Simulation summary

Formula; Symmetry; Case; Method; Remark; Result; lab value
Sb2Pb2O7; Fd-3m; uniaxially strained by -2% along [110]; PET-OMAD-S (machine-learned potential); -; atomic volume 14 Å³ per atom; unstrained Sb2Pb2O7 (Fd-3m): volume 12.78 Å³/atom (diffraction)
Pb3BPO3; P6_3/mmc; -; r2SCAN+rVV10; -; "elastic stiffness constant C44 17.27 GPa; Poisson's ratio (Hill) 0.301; polycrystalline longitudinal sound velocity 3.345 km s⁻¹; transverse elastic wave velocity in the polycrystal 1.785 km s⁻¹; Debye temperature from elastic constants 226.7 K"; -
Ge2SiN4; Cc; applied [010]–[001] shear of +1.12%; HSE06@PBE; -; computed Eg (direct) 4.276 eV; -
antifluorite Mg2Sn; Fm-3m; on the lattice of Mg2Pb; PBE; -; DOS near EF (about ±0.2 eV) 0.090 states/eV per atom; -
LaOCl; P4/nmm; -; PET-OMat-S (machine-learned potential); -; atomic volume 20 Å³ per atom; volume 19.47 Å³/atom (293 K, diffraction)
PbTiO3 (lead(II) titanate); Amm2; -2% (001) biaxial strain; PBE0; -; computed VBM–CBM gap 4.0 eV; -
ordered Mg0.5Zn0.5O; Cm; -2% (001) biaxial strain; PBEsol; -; atomic volume 12 Å³ per atom; -
ordered Ta0.25Nb0.75; Fm-3m; +2% (001) biaxial strain; rSCAN; -; "DOS near EF (about ±0.2 eV) 1.405 states/eV per atom; mean magnitude of the group velocity on the Fermi surface 5.383 10⁵ m/s"; -
Ti3NbSi4; Pmmm; -; LDA; -; ΔHf -0.6 eV/atom; -
BiSbSe2Te; R3m; -; PET-OMat-S+D3(BJ) (machine-learned potential); -; lowest optical-branch frequency at the BZ center (negative for an imaginary mode) 44.05 1/cm; -
ZnSiN2; P21/c; -0.5% biaxial strain in the (001) plane; PBE; -; conduction-band effective mass 0.32 mₑ; -
ScGaN2; R-3m; +1% biaxial strain in the (0001) plane; PET-MAD-S 1.6 (machine-learned potential); -; atomic volume 10 Å³ per atom; -
LiBr (lithium bromide); Fm-3m; constrained to the LiCl lattice; SCAN; -; "Poisson's ratio (Hill) 0.264; polycrystalline longitudinal sound velocity 5.162 km s⁻¹; transverse elastic wave velocity in the polycrystal 2.921 km s⁻¹; Debye temperature from elastic constants 378.4 K"; "unstrained LiBr (NaCl structure, Fm-3m): Poisson's ratio 0.255 (polycrystal, 298 K, Voigt-Reuss-Hill average of single-crystal constants, from single-crystal elastic constants), longitudinal speed of sound 3.622 km/s (polycrystal, derived from elastic constants and density, VRH average), Debye temperature 274 K (from elastic constants, near 0 K); unstrained LiBr (rock salt, Fm-3m): transverse speed of sound 2.083 km/s (295 K, Hill average of single-crystal elastic constants, ultrasonic pulse)"
Hf5CN4; R-3m; -; PET-MAD-S 1.6 (machine-learned potential); -; ΔHf -1.8 eV/atom; -
vanadium zirconium titanium nitride (VZrTiN3); P3m1; -; PBEsol; -; atomic volume 10 Å³ per atom; -
lanthanum tantalum selenide (LaTaSe4); Cmc2_1; P = 1 GPa; PET-OMat-S (machine-learned potential); -; atomic volume 26 Å³ per atom; -
scandium indium aluminum arsenide (ScInAl2As4); I4/mmm; -; LDA; -; computed VBM–CBM gap 0.0 eV; -
ordered Sn0.2Si0.8C; P3m1; applied [1-100]–[11-20] shear of +2.25%; r2SCAN; -; harmonic average of the effective mass of holes over crystal directions 0.600 mₑ; -
2H delafossite copper aluminum dioxide; -; +2% (0001) biaxial strain; PBEsol; -; E_strain 7.089 meV atom⁻¹; -
InBNAs; P-6m2; -; r2SCAN+D3(BJ); without LO-TO splitting; highest optical phonon frequency at Γ 741 1/cm; -
gallium aluminum arsenide (GaAl2As3); P3m1; -2.4% (0001) biaxial strain; PBEsol; -; "E_strain 13.79 meV atom⁻¹; mean biaxial stress (tension positive) -4.121 GPa"; -
intermetallic Mn2PtPdNi4; Pmmm; -; PBE; -; magnetic moment per atom 1.2 μ_B/atom; -
zirconium molybdenum nitride (ZrMoN2); P-6m2; +1% (0001) biaxial strain; PET-OMAD-S (machine-learned potential); -; "E_strain 2.659 meV atom⁻¹; mean biaxial stress (tension positive) 3.950 GPa"; -
Mn3Fe4Ni; C2/m; -; MEAM (force field); -; lowest optical-branch frequency at the BZ center (negative for an imaginary mode) 63.11 1/cm; -